Calculated properties

Mg2IrB2 (magnesium iridium boride) (space group Immm, #71) / r²SCAN (remark: the magnetic order is undecided) / highest magnetic moment on any atom: 0.23 Bohr magnetons / μ_0M_s: 0.06 T / spin polarization ratio at the Fermi energy (absolute value): 28 % / energy gain of the FM state over the most stable alternative spin configuration: 1 meV per magnetic atom
ThCoH4 (space group P21/m) / r²SCAN / highest magnetic moment on any atom: 0.85 Bohr magnetons / μ_0M_s: 0.00 T / spin polarization ratio at the Fermi energy (absolute value): 0.0 % / energy gain of the FM state over the most stable alternative spin configuration: -35 meV per magnetic atom
GdIrH2 (gadolinium iridium hydride) (space group P63/mmc, #194) / r²SCAN (remark: the magnetic order is undecided) / highest magnetic moment on any atom: 6.89 Bohr magnetons / μ_0M_s: 1.51 T / spin polarization ratio at the Fermi energy (absolute value): 57 % / energy gain of the FM state over the most stable alternative spin configuration: 0.0 meV per magnetic atom
FeO(OH) (space group R3m) / r²SCAN / highest magnetic moment on any atom: 3.83 Bohr magnetons / μ_0M_s: 0.00 T / energy gain of the FM state over the most stable alternative spin configuration: -86 meV per magnetic atom [experiment: FeO(OH) (α (goethite), Pnma): ordered moment = 4 μB (for Fe); FeO(OH) (goethite, Pnma): saturation magnetisation = 0.0025 T (weak parasitic ferromagnetism, approximate)]
NiPS4 (space group P42/mcm, #132) / r²SCAN / highest magnetic moment on any atom: 0.62 Bohr magnetons / μ_0M_s: 0.00 T / energy gain of the FM state over the most stable alternative spin configuration: -19 meV per magnetic atom
CsPa2S6 (space group Immm) / r²SCAN+rVV10 (remark: the magnetic order is undecided) / highest magnetic moment on any atom: 0.51 Bohr magnetons / μ_0M_s: 0.06 T / spin polarization ratio at the Fermi energy (absolute value): 73 % / energy gain of the FM state over the most stable alternative spin configuration: 0.0 meV per magnetic atom
cobalt(II) sulfide (CoS) (space group P4/nmm, #129) / GGA-PBEsol (remark: the magnetic order is undecided) / highest magnetic moment on any atom: 0.35 Bohr magnetons / μ_0M_s: 0.00 T / spin polarization ratio at the Fermi energy (absolute value): 0.0 % / energy gain of the FM state over the most stable alternative spin configuration: -1 meV per magnetic atom
Mg-V-Pt compound Mg3VPt4 (space group I4/mmm, #139) / r²SCAN / highest magnetic moment on any atom: 2.07 Bohr magnetons / spin polarization ratio at the Fermi energy (absolute value): 44 %
α-manganese telluride (space group P63/mmc, #194) / HSE / highest magnetic moment on any atom: 4.53 Bohr magnetons / μ_0M_s: 0.00 T / energy gain of the FM state over the most stable alternative spin configuration: -100 meV per magnetic atom [experiment: ordered moment = 5 μB (NiAs type, for Mn)]
LaCoGe2 (lanthanum cobalt germanide) (space group Cmcm, #63) / r²SCAN (remark: the magnetic order is undecided) / highest magnetic moment on any atom: 0.97 Bohr magnetons / μ_0M_s: 0.13 T / spin polarization ratio at the Fermi energy (absolute value): 10 % / energy gain of the FM state over the most stable alternative spin configuration: 5 meV per magnetic atom
Mg-Ru-Rh compound Mg2RuRh (space group Pmmn, #59) / r²SCAN / highest magnetic moment on any atom: 0.86 Bohr magnetons / μ_0M_s: 0.00 T / spin polarization ratio at the Fermi energy (absolute value): 0.0 %
Mn-Rh-Pd compound Mn2RhPd (space group Fm-3m, #225) / r²SCAN (remark: the magnetic order is undecided) / highest magnetic moment on any atom: 4.03 Bohr magnetons / μ_0M_s: 1.86 T / spin polarization ratio at the Fermi energy (absolute value): 16 % / energy gain of the FM state over the most stable alternative spin configuration: 1 meV per magnetic atom
Li5Cu3Co2O10 (lithium copper cobalt oxide) (space group R-3m, #166) / r²SCAN+U (remark: the magnetic order is undecided) / highest magnetic moment on any atom: 1.02 Bohr magnetons / μ_0M_s: 0.14 T / energy gain of the FM state over the most stable alternative spin configuration: -8 meV per magnetic atom
chromium(III) oxychloride (CrOCl) (space group Pmmn, #59) / r²SCAN+U+rVV10 (remark: the magnetic order is undecided) / highest magnetic moment on any atom: 2.46 Bohr magnetons / μ_0M_s: 0.74 T / energy gain of the FM state over the most stable alternative spin configuration: 0.0 meV per magnetic atom
Ti3Mo2Ga3H (titanium molybdenum gallium hydride) (space group P63/mcm, #193) / GGA-PBE / highest magnetic moment on any atom: 0.08 Bohr magnetons / μ_0M_s: 0.04 T / spin polarization ratio at the Fermi energy (absolute value): 6 %
anatase iridium oxide / r²SCAN / highest magnetic moment on any atom: 0.08 Bohr magnetons / μ_0M_s: 0.06 T / spin polarization ratio at the Fermi energy (absolute value): 21 %
Y3C (yttrium carbide) (space group C2/m, #12) / r²SCAN+rVV10 / highest magnetic moment on any atom: 0.10 Bohr magnetons / μ_0M_s: 0.12 T / spin polarization ratio at the Fermi energy (absolute value): 34 %
chromium(III) selenide (Cr2Se3) (space group P63/mcm, #193) / r²SCAN+rVV10 / highest magnetic moment on any atom: 2.83 Bohr magnetons / μ_0M_s: 0.00 T / spin polarization ratio at the Fermi energy (absolute value): 0.0 % / energy gain of the FM state over the most stable alternative spin configuration: -35 meV per magnetic atom [experiment: Cr2Se3 (R-3): ordered moment = 2.6 μB (for Cr, 6.5 K, quoted from the magnetic structure study of Adachi et al.)]
La-Sn compound La3Sn (space group Pm-3m, #221) / r²SCAN / highest magnetic moment on any atom: 0.18 Bohr magnetons / μ_0M_s: 0.08 T / spin polarization ratio at the Fermi energy (absolute value): 8 % / energy gain of the FM state over the most stable alternative spin configuration: 1 meV per magnetic atom
MgMnB4 (magnesium manganese boride) (space group Cmmm, #65) / r²SCAN / highest magnetic moment on any atom: 1.71 Bohr magnetons / μ_0M_s: 0.00 T / spin polarization ratio at the Fermi energy (absolute value): 0.0 % / energy gain of the FM state over the most stable alternative spin configuration: -53 meV per magnetic atom
Li2MnZr2I12 (space group P-31m) / r²SCAN+rVV10 (remark: the magnetic order is undecided) / highest magnetic moment on any atom: 4.48 Bohr magnetons / μ_0M_s: 0.00 T / energy gain of the FM state over the most stable alternative spin configuration: 0.0 meV per magnetic atom
Sc-Tc compound ScTc (space group Pm-3m, #221) / r²SCAN / highest magnetic moment on any atom: 0.25 Bohr magnetons / spin polarization ratio at the Fermi energy (absolute value): 0.0 %
lutetium monotelluride (LuTe) (space group P-6m2, #187) / r²SCAN (remark: the magnetic order is undecided) / highest magnetic moment on any atom: 0.28 Bohr magnetons / μ_0M_s: 0.17 T / spin polarization ratio at the Fermi energy (absolute value): 32 % / energy gain of the FM state over the most stable alternative spin configuration: 0.5 meV per magnetic atom
lithium manganese(III) oxide (LiMnO2) (space group I41/amd, #141) / r²SCAN+U / highest magnetic moment on any atom: 3.45 Bohr magnetons / μ_0M_s: 0.00 T / spin polarization ratio at the Fermi energy (absolute value): 0.0 % / energy gain of the FM state over the most stable alternative spin configuration: -10 meV per magnetic atom [experiment: LiMnO2 (Pmmn): ordered moment = 3.69 μB (for Mn, 11 K, neutron powder diffraction)]
CaCoCuO6Sm (space group Cm, #8) / r²SCAN (remark: 4f moments left out) / highest magnetic moment on any atom: 0.92 Bohr magnetons / μ_0M_s: 0.00 T / energy gain of the FM state over the most stable alternative spin configuration: -4 meV per magnetic atom
YCoH3 (yttrium cobalt hydride) (space group Pm-3m, #221) / r²SCAN / highest magnetic moment on any atom: 0.84 Bohr magnetons / μ_0M_s: 0.00 T / spin polarization ratio at the Fermi energy (absolute value): 0.0 % / energy gain of the FM state over the most stable alternative spin configuration: -70 meV per magnetic atom
La-Sc-Zn compound LaScZn2 (space group P4/mmm, #123) / r²SCAN / highest magnetic moment on any atom: 0.20 Bohr magnetons / μ_0M_s: 0.07 T / spin polarization ratio at the Fermi energy (absolute value): 3 % / energy gain of the FM state over the most stable alternative spin configuration: 5 meV per magnetic atom
Y2RuSn (space group Fm-3m) / r²SCAN / highest magnetic moment on any atom: 1.05 Bohr magnetons / μ_0M_s: 0.00 T / spin polarization ratio at the Fermi energy (absolute value): 0.0 % / energy gain of the FM state over the most stable alternative spin configuration: -45 meV per magnetic atom
Zr-Cu-Zn compound Zr3Cu4Zn (space group Im-3m, #229) / r²SCAN (remark: the magnetic order is undecided) / highest magnetic moment on any atom: 0.09 Bohr magnetons / μ_0M_s: 0.05 T / spin polarization ratio at the Fermi energy (absolute value): 19 % / energy gain of the FM state over the most stable alternative spin configuration: 1 meV per magnetic atom
PuIr2B2C (space group I4/mmm) / r²SCAN (remark: the magnetic order is undecided) / highest magnetic moment on any atom: 4.45 Bohr magnetons / μ_0M_s: 0.72 T / spin polarization ratio at the Fermi energy (absolute value): 60 % / energy gain of the FM state over the most stable alternative spin configuration: 3 meV per magnetic atom
strontium mononitride (SrN) (space group C2/m, #12) / r²SCAN / highest magnetic moment on any atom: 0.25 Bohr magnetons / μ_0M_s: 0.00 T / energy gain of the FM state over the most stable alternative spin configuration: -63 meV per magnetic atom
ThMoB4 (thorium molybdenum boride) (space group Cmmm, #65) / r²SCAN (remark: the magnetic order is undecided) / highest magnetic moment on any atom: 0.21 Bohr magnetons / μ_0M_s: 0.06 T / spin polarization ratio at the Fermi energy (absolute value): 16 % / energy gain of the FM state over the most stable alternative spin configuration: 0.0 meV per magnetic atom